DFT results

Compound & Space group & Theory & Remark & Formation energy [eV per atom] & measured \\
\hline
Mg3CdZn2Se6 & P3m1 & revPBE & doubtful: it includes the strain energy of another functional's geometry & -0.93 & - \\
In2Sc3Al3N8 & Pm & PET-OMat-S (machine-learned potential) & - & -1.11 & - \\
orthorhombic Nb1 Ni4 Si4 Zr1 & Cmmm & DFT-PBEsol & - & -0.77 & - \\
Li2Ga & P-62m & PET-OMat-S (machine-learned potential) & - & -0.24 & Li2Ga (Cmcm): formation enthalpy = -73.8 kJ/mol, or -0.255 eV per atom (by direct reaction calorimetry) \\